Simulation summary

[r2SCAN+rVV10] hexagonal TiMo₂Se₂Te₄ (space group P6̄m2, no. 187): enthalpy of formation = -0.6 eV/atom
[DFT (PBEsol)] rhombohedral PtMnO₂ (space group R3̄m, no. 166) (remark: doubtful; without LO-TO splitting): maximum zone-center phonon frequency (no LO-TO splitting) = 688 cm⁻¹
[MS-PBEl] GeSi6C (space group R3m): density of states within about 0.2 eV of the Fermi energy = 0.034 states/eV per atom
[HSE12s] LiMgPdSn-type CrFeCoGe, biaxial ε∥ = +0.8%, (001) plane: density of states within about 0.2 eV of the Fermi energy = 0.430 states/eV per atom, spin polarization P close to the Fermi level = -31.92 %, largest on-site spin moment = 2.876 μ_B
[DFT (PBEsol)] monoclinic IrHgS₄ (space group P2/m, no. 10): mean atomic volume = 19 Å3/atom
[DFT (r2SCAN)] orthorhombic Hf₃Co₆B₃Si₂Ge (space group Fmm2, no. 42), biaxial ε∥ = -1.5%, (001) plane: maximum first-shell Hf–neighbour separation r_max = 3.093 Å, strain perpendicular to the (001) plane = 1.331 %
[HSE06+D3] triclinic C₂H₆N₁₀S₂ (space group P1̄, no. 2) (remark: doubtful: two programs disagree under rVV10): electron effective mass m* = 2.63 m₀
[r2SCAN-L] L10 TiRh, biaxial ε∥ = +2%, (001) plane: mean atomic volume = 15 Å3/atom [lab value: unstrained TiRh (P4/mmm): volume = 14.95 Å³/atom (diffraction)]